AuCrS2 (R3m): calculated and measured properties

Volume
- calculated, PW91: 18.37 Å³/atom
- calculated, MACE-MPA-0 (machine-learned potential): 18.52 Å³/atom
- calculated, DFT (r2SCAN): 18.11 Å³/atom
- calculated, DFT (PBE): 18.22 Å³/atom
- measured: 18.78 Å³/atom (diffraction)

Lattice constant a
- calculated, DFT (PBE): 3.54 Å
- measured: 3.482 Å (diffraction)

Lattice constant c
- calculated, DFT (PBE): 20.14 Å
- measured: 21.463 Å (diffraction)